triclinic Al8 Cr1 In3 Sb12 [P1, No. 1]
functional: r²SCAN+rVV10
remark: the magnetic order is undecided
largest local moment: 3.40 Bohr magnetons
saturation magnetisation μ_0M_s: 0.05 T
abs(P(E_F)): 100 %
FM stabilisation energy against the most favourable competing order: 1 meV per magnetic atom

orthorhombic B1 F5 Mn1 [Pnma, No. 62]
functional: r²SCAN+U
largest local moment: 4.12 Bohr magnetons
saturation magnetisation μ_0M_s: 0.00 T
FM stabilisation energy against the most favourable competing order: -10 meV per magnetic atom

tetragonal Ge8 O32 Rh1 Zr7 [I-4, No. 82]
functional: DFT-r2SCAN
remark: the magnetic order is undecided
largest local moment: 1.76 Bohr magnetons
saturation magnetisation μ_0M_s: 0.07 T
FM stabilisation energy against the most favourable competing order: -0.1 meV per magnetic atom

monoclinic C1 Gd2 N6 Si4 [P21/c, No. 14]
functional: DFT-r2SCAN
remark: the magnetic order is undecided
largest local moment: 6.88 Bohr magnetons
saturation magnetisation μ_0M_s: 0.00 T
FM stabilisation energy against the most favourable competing order: -1 meV per magnetic atom

CoTe2O5 [Pnma]
functional: r²SCAN+U
largest local moment: 2.60 Bohr magnetons
saturation magnetisation μ_0M_s: 0.00 T
FM stabilisation energy against the most favourable competing order: -4 meV per magnetic atom

trigonal Ce3 P2 Te1 [P-3m1, No. 164]
functional: DFT-r2SCAN
remark: the magnetic order is undecided
largest local moment: 1.00 Bohr magnetons
saturation magnetisation μ_0M_s: 0.00 T
abs(P(E_F)): 0.00 %

trigonal Cu1 Mn1 Na1 Se2 [P3m1, No. 156]
functional: r²SCAN+rVV10
largest local moment: 4.12 Bohr magnetons
saturation magnetisation μ_0M_s: 0.00 T
FM stabilisation energy against the most favourable competing order: -98 meV per magnetic atom

monoclinic O4 V1 Zr1 [P2/c, No. 13]
functional: r²SCAN+U
largest local moment: 0.77 Bohr magnetons
saturation magnetisation μ_0M_s: 0.00 T
FM stabilisation energy against the most favourable competing order: -1 meV per magnetic atom

Y2Cr2O7 [Fd-3m]
functional: DFT-r2SCAN
largest local moment: 1.73 Bohr magnetons
saturation magnetisation μ_0M_s: 0.38 T
FM stabilisation energy against the most favourable competing order: 22 meV per magnetic atom

Li6Mn9O20 [P-1]
functional: r²SCAN+U
largest local moment: 3.33 Bohr magnetons
saturation magnetisation μ_0M_s: 0.51 T
FM stabilisation energy against the most favourable competing order: -1 meV per magnetic atom

double perovskite Ca2MnWO6
functional: r²SCAN+U
largest local moment: 4.20 Bohr magnetons
saturation magnetisation μ_0M_s: 0.00 T
FM stabilisation energy against the most favourable competing order: -7 meV per magnetic atom
observed: ordered moment = 4.91 μB (for Mn, 1.9 K, neutron powder diffraction)

orthorhombic La3 Si1 [Pnma, No. 62]
functional: DFT-r2SCAN
remark: the magnetic order is undecided
largest local moment: 0.15 Bohr magnetons
saturation magnetisation μ_0M_s: 0.09 T
abs(P(E_F)): 9 %
FM stabilisation energy against the most favourable competing order: 0.0 meV per magnetic atom